hexagonal AlZnSc (P6$_3$/mmc); r2SCAN (remark: the magnetic order is undecided); net magnetic moment μ 0.07 μB/atom
tetragonal CaSO$_4$ (calcium sulfate) (I4$_1$/a); r2SCAN; net magnetic moment μ 0.00 μB/atom
trigonal Al$_2$Mg$_2$Te$_2$S$_3$ (P$\bar{3}$m1); r²SCAN+rVV10; net magnetic moment μ 0.00 μB/atom
monoclinic Ca$_2$C$_3$ (C2/m); r²SCAN+rVV10; net magnetic moment μ 0.00 μB/atom
Ba2Hg (I4/mmm); optB86b-vdW; net magnetic moment μ 0.00 μB/atom
Ti3NbIn2C2 (P3m1); r2SCAN; net magnetic moment μ 0.00 μB/atom
triclinic Cr$_5$P$_4$O$_{16}$ (P$\bar{1}$); HSE06; net magnetic moment μ 0.00 μB/atom
orthorhombic YTeBr (Pmmn); r²SCAN+rVV10; net magnetic moment μ 0.00 μB/atom
tetragonal CoSr$_2$Ge$_2$O$_7$ (P$\bar{4}$2$_1$m); r2SCAN; net magnetic moment μ 0.00 μB/atom; vs measured: saturation moment per atom 0.275 μB (in a saturating field, along c, 1.4 K, pulsed-field magnetization)
orthorhombic CoY$_3$O$_6$ (Cmc2$_1$); r2SCAN; net magnetic moment μ 0.40 μB/atom
LiCr2Mo3O12 (P-1); r²SCAN+U; net magnetic moment μ 0.00 μB/atom
monoclinic C$_{15}$H$_8$O$_2$NF$_3$ (Cc); HSE06+D3; net magnetic moment μ 0.00 μB/atom
tetragonal NiV (P4/mmm); r2SCAN; net magnetic moment μ 0.00 μB/atom
tetragonal NiTa$_2$O$_6$ (nickel tantalate) (P4$_2$/mnm); HSE06; net magnetic moment μ 0.00 μB/atom
Mn2Rh (Cmcm); r2SCAN; net magnetic moment μ 0.00 μB/atom
LiAlSe2 (Pna21); r²SCAN+rVV10; net magnetic moment μ 0.00 μB/atom
monoclinic V$_2$In$_2$O$_7$ (C2/m); HSE06; net magnetic moment μ 0.18 μB/atom
orthorhombic In$_2$PbO$_5$ (Cmcm); r²SCAN+rVV10; net magnetic moment μ 0.00 μB/atom
cubic TiHf$_3$N$_4$ (Pm$\bar{3}$m); r2SCAN; net magnetic moment μ 0.00 μB/atom
rhombohedral Sc$_2$GeSe (R$\bar{3}$m); r2SCAN; net magnetic moment μ 0.00 μB/atom
rhombohedral NiMg$_3$O$_4$ (R$\bar{3}$m); r²SCAN+U (remark: the magnetic order is undecided); net magnetic moment μ 0.25 μB/atom
tetragonal Ga$_4$ZnMn$_5$ (P4/mmm); r2SCAN (remark: the magnetic order is undecided); net magnetic moment μ 0.34 μB/atom
orthorhombic HfSe$_5$ (Cmcm); vdW-DF3-opt2; net magnetic moment μ 0.00 μB/atom
RbCr3S5 (C2/m); r2SCAN (remark: the magnetic order is undecided); net magnetic moment μ 0.00 μB/atom
triclinic RbHSeO$_3$ (P$\bar{1}$); r2SCAN; net magnetic moment μ 0.00 μB/atom
Sc3Fe8Al (R3m); r2SCAN (remark: the magnetic order is undecided); net magnetic moment μ 0.00 μB/atom
tetragonal Ag$_5$La$_4$Ba (P4/mmm); revTPSS; net magnetic moment μ 0.00 μB/atom
CsAlO2 (Fd-3m); r2SCAN; net magnetic moment μ 0.00 μB/atom
tetragonal MoSc$_2$ (P4/nmm); r2SCAN (remark: the magnetic order is undecided); net magnetic moment μ 0.21 μB/atom
L21 InAg$_2$Gd; r2SCAN; net magnetic moment μ 0.00 μB/atom
triclinic VTi$_{15}$O$_{24}$ (P1); r²SCAN+U (remark: the magnetic order is undecided); net magnetic moment μ 0.00 μB/atom
trigonal Al$_2$SrGe$_2$O$_8$ (P$\bar{3}$); r2SCAN; net magnetic moment μ 0.00 μB/atom